DFT results

Rb2CO3 (P21/c) was studied in vdW-DF2, where its formation energy equals -1.91 eV per atom. In experiments on it, the formation enthalpy is -1136 kJ/mol (298 K). Eu3In2P4 (Pnnm, No. 58) was studied in BEEF-vdW, where its formation energy equals -0.86 eV per atom. Within DFT-PBEsol, Zn4Si2O7(OH)2·H2O (Imm2, No. 44) is found to have a formation energy of -1.78 eV per atom. In experiments on it, the formation enthalpy is -3865 kJ/mol for Zn4Si2H4O10 (298.15 K, melt solution calorimetry). Within revPBE, chalcanthite (CuSO4·5H2O) (remark: it relaxed far from the starting structure) is found to have a formation energy of -0.92 eV per atom. As measured, it has a formation enthalpy of -2279.6 kJ/mol for CuSO4(H2O)5 (chalcanthite, 298.15 K). Within PBE0, CsTa3O6(SeO3)2 (P-3m1, No. 164) is found to have a formation energy of -2.21 eV per atom. B2 ScRh was studied in DFT (LDA), where its formation energy equals -1.03 eV per atom. Experiment gives ScRh (Pm-3m) a formation enthalpy of -189 kJ/mol. PrPt2 (Fd-3m) was studied in HSE06, corrected for spin-orbit coupling, where its formation energy equals -1.12 eV per atom. NaCl-type cesium fluoride was studied in RPBE, where its formation energy equals -2.54 eV per atom. When CsF (Fm-3m) is measured, the formation enthalpy is -555 kJ/mol (NaCl type).